First-principles data

BMoZn (Cmcm); DFT (r2SCAN); bulk modulus 188 GPa
Na₂O₂₀PSi₂Sr₂Ti₄V (P1); DFT (r2SCAN); bulk modulus 104 GPa
AlIrSi (F4̄3m); DFT (PBEsol); bulk modulus 178 GPa
Zn2PCl (P-4m2); r2SCAN+rVV10; bulk modulus 54 GPa
CNV₂ (R3̄m); DFT (r2SCAN); bulk modulus 289 GPa
F₆InSiTl (P3m1); r2SCAN+rVV10; bulk modulus 33 GPa
AcCa₂O₆Sb (Pc); DFT (r2SCAN); bulk modulus 131 GPa
α-MgH2 (P42/mnm); DFT (r2SCAN); bulk modulus 53 GPa [expt.: bulk modulus 43 GPa (give or take 2, at room temperature)]